Calculated properties

At the r2SCAN+D3(BJ) level, HfZr2STe5 (Cm) (ε_biax = -1% in the (001) plane) shows a cell volume per atom of 29.4 Å³ per atom.

In the lab, unstrained AgAlS2 (I-42d) shows a volume of 20.80 Å³/atom (diffraction). At the DFT-HSE06 level, chalcopyrite AgAlS2 (I-42d) (+1% biaxial strain in the (100) plane) shows a cell volume per atom of 21.5 Å³ per atom.